Computed values

crystal & symmetry & system & functional & remark & V/N [Å3/atom] & experimental value \\
\hline
hexagonal InGaS$_{2}$ & P$\bar{6}$m2 & - & PBE+D3(BJ) & - & 23.9 & - \\
hexagonal TiMoS$_{4}$ & P$\bar{6}$m2 & +0.75% uniaxial strain along [1-100] & GFN1-xTB (tight binding) & doubtful: it relaxed to a cell whose proportions differ from the given one's by over 8% & 17.7 & - \\
CoGe2 & P-3m1 & - & PBE & - & 14.9 & - \\
orthorhombic Pb$_{2}$TiSnO$_{6}$ & Pmm2 & - & r2SCAN & - & 13.2 & - \\
monoclinic AlIn$_{3}$As$_{4}$ & Cm & - & r2SCAN & - & 27.0 & - \\
rhombohedral RhAl$_{4}$ & R$\bar{3}$m & - & MACE-MPA-0 (machine-learned potential) & - & 15.5 & - \\
trigonal TiSi$_{2}$C$_{3}$ & P3m1 & at 15 GPa & PET-MAD-S 1.6 (machine-learned potential) & - & 10.1 & - \\
trigonal GaAlP$_{2}$ & P3m1 & +2.4% biaxial strain in the (11-20) plane & GFN1-xTB (tight binding) & - & 22.7 & - \\
half-Heusler TaFeSb & - & - & PBE & - & 17.6 & - \\
L12 TaIr$_{3}$ & - & - & PBEsol & - & 14.7 & volume 14.70 Å³/atom (diffraction) \\
trigonal WTi$_{3}$N$_{4}$ & P$\bar{3}$m1 & - & LDA & - & 9.5 & - \\
rhombohedral iron palladium (FePd) & R$\bar{3}$m & no spin & PBE & - & 13.0 & - \\